## ordered PbS0.25Se0.75 (space group Imma)
PET-OMAD-S (machine-learned potential) results
volume per atom: 27.8 Å^3/atom

## Ti-Co-Ni compound TiCo2Ni (space group P4/mmm)
optB88-vdW results
volume per atom: 11.6 Å^3/atom

## B1 strontium selenide
r2SCAN results
volume per atom: 31.0 Å^3/atom
observed: volume = 30.23 Å³/atom (diffraction)

## α-cristobalite silica
PBE results
volume per atom: 13.5 Å^3/atom
observed: volume = 14.35 Å³/atom (diffraction)

## ordered GaSe0.625S0.375 (space group Cm)
SevenNet-l3i5+D3(BJ) (machine-learned potential) results
volume per atom: 23.4 Å^3/atom

## MgSnO3 (space group R32), +2.4% uniaxial strain along [11-20]
LDA results
volume per atom: 11.1 Å^3/atom

## ordered Ge0.4Si0.6 (space group R-3m)
GFN1-xTB (tight binding) results
volume per atom: 22.8 Å^3/atom

## BAl7P8 (space group R3m)
PBE+D3 results
volume per atom: 19.7 Å^3/atom

## TeSe (space group C2), ordering with C2 symmetry, 100% of pairs unlike
PET-MAD-S 1.6 (machine-learned potential) results
volume per atom: 32.6 Å^3/atom

## tetragonal hafnium oxide, (001)-plane biaxial strain: -0.5%
SCAN results
volume per atom: 10.8 Å^3/atom
observed: unstrained HfO2 (P21/c): volume = 11.53 Å³/atom (diffraction)

## MgCaO2 (magnesium calcium oxide) (space group R-3m), (11-20)-plane biaxial strain: -1%
CHGNet 0.3.0 (machine-learned potential) results
volume per atom: 11.7 Å^3/atom

## BaSrTi2O6 (space group P4mm), -1.6% uniaxial strain along [110]
PET-MAD-S 1.6+D3(BJ) (machine-learned potential) results
volume per atom: 12.2 Å^3/atom

## 1T-niobium diselenide
GFN1-xTB (tight binding) results
volume per atom: 17.3 Å^3/atom
observed: NbSe2 (P-6m2): volume = 22.24 Å³/atom (diffraction)

## tetrataenite (NiFe)
RPBE results
volume per atom: 11.7 Å^3/atom
observed: volume = 11.49 Å³/atom (diffraction)

## MgCNi3 (space group Pm-3m), (001)-plane biaxial strain: -0.8%
PBEsol results
volume per atom: 10.6 Å^3/atom

## Al2PBi (space group R-3m)
PBEsol results
volume per atom: 20.5 Å^3/atom

## TiVGe4 (titanium vanadium germanide) (space group F222), uniaxial strain ε = +3% along [010]
PET-OMat-S (machine-learned potential) results
volume per atom: 15.8 Å^3/atom

## Sr2InNbO6 (strontium indium niobium oxide) (space group P4/mmm)
PBEsol results
volume per atom: 13.6 Å^3/atom
observed: Sr2InNbO6 (P21/c): volume = 13.36 Å³/atom (diffraction)

## Ru (ruthenium) (space group Fm-3m)
TPSS results
volume per atom: 13.6 Å^3/atom
observed: Ru (P63/mmc): volume = 13.55 Å³/atom (diffraction)

## KF (potassium fluoride) (space group Fm-3m)
PBEsol results
volume per atom: 18.7 Å^3/atom
observed: volume = 19.11 Å³/atom (diffraction)

## ordered W0.625Mo0.375 (space group P2), pressure: 12 GPa
EAM (force field) results
volume per atom: 15.2 Å^3/atom

## Ga5N2As3 (space group Imm2), pressure: 6 GPa
LDA results
volume per atom: 16.2 Å^3/atom

## Mg3Zr2O7 (magnesium zirconium oxide) (space group Cmc2_1)
MACE-MPA-0 (machine-learned potential) results
volume per atom: 11.9 Å^3/atom

## Au-Ag-Ga compound Au2AgGa (space group P-6m2)
SevenNet-l3i5 (machine-learned potential) results
remark: doubtful: it relaxed to a cell whose proportions differ from the given one's by over 8%
volume per atom: 18.0 Å^3/atom